potassium rhodium fluoride KRhF6 [R-3] by r2SCAN+SOC => magnetic moment per atom 0.2 μB per atom
VFeIr2 [Pmmm] by SevenNet-0 (machine-learned potential) => bulk modulus 238 GPa
TaRh intermetallic [Pmma] by HSEsol+SOC => average DOS within approximately ±0.4 eV of the Fermi level 0.659 states/eV per atom
CdZn2BiSb [P-3m1], -1% biaxial strain in the (0001) plane by HSE06 => average DOS within approximately ±0.2 eV of the Fermi level 0.236 states/eV per atom
ScRh2Ga4 intermetallic [R-3m] by MACE-MPA-0 (machine-learned potential) => mean atomic volume 16 Å^3/atom
Ti2TaMoNi2 intermetallic [P4mm] by r2SCAN => lowest q = 0 optical phonon frequency ν_opt (minus sign if imaginary) 53.74 cm^-1
ScAlO3 (scandium aluminate) [R-3] by AM05 => mean atomic volume 10 Å^3/atom; vs experiment: ScAlO3 (Pnma): volume 9.30 Å³/atom (diffraction)
Rh3Cu2Ag2 intermetallic [Amm2] by LDA => average DOS within approximately ±0.4 eV of the Fermi level 0.985 states/eV per atom, largest local magnetic moment (spin contribution) 0.001 μB
C10F8 [P21/c], P = 1.5 GPa by rVV10 (remark: doubtful) => me* 6.08 mₑ
magnesium niobium sulfide Mg3Nb2S8 [C2/m] by SevenNet-l3i5 (machine-learned potential) => lowest q = 0 optical phonon frequency ν_opt (minus sign if imaginary) 74.01 cm^-1
COS (carbonyl sulfide) [R3m], P = 6 GPa by rVV10 => mean atomic volume 15 Å^3/atom
S2As2O9 [P21/c], P = 1 GPa by HSE06+D3(BJ) (remark: doubtful) => direction-averaged hole mass mh (harmonic mean) 2.030 mₑ